Computed values

| Compound | Space group | Functional | Result | lab value |
|---|---|---|---|---|
| Al₂O₄Zn spinel | - | HSE06+D3 | highest vibrational frequency at Γ including longitudinal-transverse optical splitting 855 cm⁻¹ | - |
| zircon-type AsO₄Y | I4₁/amd | PBEsol | average volume per atom 13.0 Å³ per atom | volume 12.40 Å³/atom (diffraction) |
| hcp Sc | - | vdW-DF2 | C33 98.7 GPa; C44 28.7 GPa; C66 30.1 GPa | C33 107 GPa (295 K, measured values compiled by Hearmon), C44 27.7 GPa (α, hcp, 300 K), C66 29.8 GPa (hcp, 300 K) |
| fcc Ir | Fm-3m | r²SCAN0 | θ_Debye 482 K | Debye temperature 420 K (low-temperature value) |